Calculated properties

theta-Al2O3, sheared by +2.25% between the [001] and [010] axes by MACE-MPA-0 (machine-learned potential) → energy relative to the unstrained cell 0.994 meV/atom, shear stress 1.460 GPa
YScAl2O6 (I-42m) by DFT (PBE) → hole mass (harmonic mean over directions) 1.112 m_e
Cu2NiSn (Fm-3m) by SevenNet-l3i5 (machine-learned potential) → volume 13.9 Å³/atom; vs experimental value: volume = 13.26 Å³/atom (diffraction)
ordered ZnSn0.25Ge0.25Si0.5N2 (No. 1), under uniaxial strain of -3% in the [100] direction by SevenNet-l3i5+D3(BJ) (machine-learned potential) → energy relative to the unstrained cell 9.135 meV/atom, uniaxial stress, positive in tension -8.359 GPa